Computed values

When SrCdCu2As2 (P-3m1, trigonal) is calculated with rMS-RPBEl, the calculated energy band gap is 0.00 eV.

We ran r2SCAN meta-GGA on an atomically thin sheet of CdSnSeTe and found that its calculated energy band gap is 0.38 eV.

We ran DFT (PBE) on Zr2Mn3Ga (P63/mmc, hexagonal) and found that its a is 4.978 angstrom and its unit cell dimension c is 8.310 angstrom.

We ran rVV10 on C34H16 (P21/c, monoclinic) and found that its cell volume per atom is 9.1 Å³/atom. Measurements on it find a volume of 9.23 Å³/atom (100 K, diffraction).

When MgTiCdGa (Pmmm, orthorhombic) (biaxially strained by -1% in the (010) plane) is calculated with r2SCAN meta-GGA, the longest Ti–X distance (X = first-shell neighbor) is 2.982 angstrom and the εzz (z normal to the (010) plane) is 0.770 %.

We ran RPA@PBEsol on CoNiRu (P3m1, trigonal) (remark: doubtful: it includes the strain energy of another functional's geometry) and found that its formation energy from the elements is 0.14 eV atom⁻¹.

We ran GAM on Co5CuGa4 (P4/mmm, tetragonal) and found that its magnetic moment is 0.14 μB per atom.

We ran SevenNet-l3i5 (machine-learned potential) on AgCNSe (Pnnm, orthorhombic) (biaxially strained by -2.4% in the (010) plane) and found that its ΔE vs. the undeformed cell is 1.773 meV per atom and its ⟨σ∥⟩ (tension positive) is -0.505 GPa.

We ran rMS-RPBEl on Mg2MnCl6 (C2/m, monoclinic) (AFM, alternating (010) planes) (remark: doubtful: it includes the strain energy of another functional's geometry) and found that its energy referenced to the solution from a ferromagnetic initial guess is 1.80 meV per Mn atom.

We ran r2SCAN meta-GGA on Ti2WMn3 (P4/mmm) and found that its a is 2.972 angstrom, its unit cell dimension c is 8.956 angstrom, its crystal density is 9.325 g/cm³ and its average nearest-neighbor distance ⟨dNN⟩ is 2.566 angstrom.

When indium monofluoride (InF) (Fm-3m, cubic) is calculated with HSE06 hybrid DFT, the calculated energy band gap is 1.57 eV.

When Fe4RhGa5 (P4/mmm, tetragonal) is calculated with PET-OMat-S (machine-learned potential), the bulk elastic modulus is 165 GPa.

We ran MACE-MPA-0 (machine-learned potential) on CoPtPd6Si8 (Pm, monoclinic) and found that its G_Hill is 64.37 GPa, its VRH Young's modulus is 169.9 GPa, its VRH Poisson's ratio is 0.320, its polycrystalline P-wave velocity is 5.492 km s⁻¹, its transverse elastic wave velocity in the polycrystal is 2.826 km s⁻¹ and its Debye temperature derived from elastic moduli is 387.4 K.

We ran r2SCAN meta-GGA on IrSn2 (C2/m, monoclinic) and found that its crystal density is 11.45 g/cm³, its average nearest-neighbor distance ⟨dNN⟩ is 2.709 angstrom, its a is 9.420 angstrom, its b lattice parameter is 3.930 angstrom, its unit cell dimension c is 7.817 angstrom and its conventional-cell β is 120.5 deg.

When Sr4Mg4Ga3Sn (Pm, monoclinic) is calculated with PET-OMAD-S (machine-learned potential), the formation energy from the elements is -0.39 eV atom⁻¹.

We ran optB88-vdW on Ga5Sn3 (P4/mmm, tetragonal) and found that its D(E) averaged from about 0.2 eV below to about 0.2 eV above EF is 0.475 states/eV per atom.